Calculated properties

HSEsol gives CuBaSb in P6$_3$/mmc a mean atomic volume of 28.4 Å^3/atom. r²SCAN+rVV10 gives Tl$_2$ZrB$_2$O$_6$ in P$\bar{3}$ a crystallographic density D$_x$ of 6.08 g/cm3, a formation energy ΔE$_{cp}$ relative to the most competing phases of 12 meV/atom and a cohesive energy of 6.14 eV atom⁻¹. r²SCAN predicts that Mn$_2$MgAs$_2$ in P$\bar{3}$m1 has a net spin moment of 0.00 Bohr magnetons per atom. r²SCAN predicts that Co$_2$Th in Cmmm has a largest atom-resolved magnetic moment of 1.58 Bohr magnetons, a saturation magnetisation μ_0M_s of 0.00 T, a modulus of the electron spin polarization P(E$_F$) of 0.0 % and a magnetic energy difference ΔE = E$_{other}$ − E$_{FM}$ (lowest-energy other order) of -34.6 meV per magnetic atom. r²SCAN+U gives TiFe$_2$NiO$_6$ in R3 a ΔH$_f$ of -2.06 eV atom⁻¹. r²SCAN gives TiCCl$_4$F$_4$ in P$\bar{1}$ a crystallographic density D$_x$ of 2.23 g/cm3, a formation energy ΔE$_{cp}$ relative to the most competing phases of 43 meV/atom and a cohesive energy of 3.99 eV atom⁻¹. r²SCAN+rVV10 predicts that MnCoPN$_3$ in Cm has a ΔH$_f$ of -0.50 eV atom⁻¹. r²SCAN gives NiCr$_2$B$_2$ in Immm a largest atom-resolved magnetic moment of 1.89 Bohr magnetons, a saturation magnetisation μ_0M_s of 0.00 T and a magnetic energy difference ΔE = E$_{other}$ − E$_{FM}$ (lowest-energy other order) of -146 meV per magnetic atom. PBE predicts that Na3ScF6 in P21/c has a mean atomic volume of 13.8 Å^3/atom. Measurements on it find a volume of 13.20 Å³/atom (diffraction). r²SCAN+U gives MnSrCl$_4$ in P2$_1$/c a largest atom-resolved magnetic moment of 4.48 Bohr magnetons, a saturation magnetisation μ_0M_s of 0.00 T and a magnetic energy difference ΔE = E$_{other}$ − E$_{FM}$ (lowest-energy other order) of -14 meV per magnetic atom. r²SCAN gives Fe$_2$TlSe$_2$ in I4/mmm a crystallographic density D$_x$ of 7.26 g/cm3, a formation energy ΔE$_{cp}$ relative to the most competing phases of 77 meV/atom, a cohesive energy of 3.61 eV atom⁻¹ and a total density of states (TDOS) at E$_F$ of 0.58 per eV per atom. r²SCAN+U predicts that CaCrRhO4 in Imma (remark: the magnetic order is undecided) has a largest atom-resolved magnetic moment of 2.47 Bohr magnetons, a saturation magnetisation μ_0M_s of 0.42 T and a magnetic energy difference ΔE = E$_{other}$ − E$_{FM}$ (lowest-energy other order) of 0.0 meV per magnetic atom. PBE gives K2PtCl6-type dirubidium hexafluoromanganate a crystallographic density D$_x$ of 3.40 g/cm3, a formation energy ΔE$_{cp}$ relative to the most competing phases of -60 meV/atom and a cohesive energy of 4.10 eV atom⁻¹. Experimentally, Rb2MnF6 (Fm-3m) has a density of 3.7 g/cm³ (cubic, K2PtCl6 type, flotation). r²SCAN predicts that PtNbB in Cmcm has a formation energy ΔE$_{cp}$ relative to the most competing phases of 8 meV/atom and a total density of states (TDOS) at E$_F$ of 0.38 per eV per atom. r²SCAN+U gives manganic fluoride (MnF$_3$) in I4$_1$/a a crystallographic density D$_x$ of 2.65 g/cm3 and a formation energy ΔE$_{cp}$ relative to the most competing phases of 20 meV/atom. As measured, MnF3 (triclinic, distorted rhombohedral, P-1) has a density of 3.66 g/cm³ (powder, X-ray diffraction). PBE gives Ir$_2$Sn$_3$Te$_3$ in R$\bar{3}$ a crystallographic density D$_x$ of 8.73 g/cm3, a formation energy ΔE$_{cp}$ relative to the most competing phases of 34 meV/atom, a cohesive energy of 4.29 eV atom⁻¹ and a total density of states (TDOS) at E$_F$ of 0.00 per eV per atom.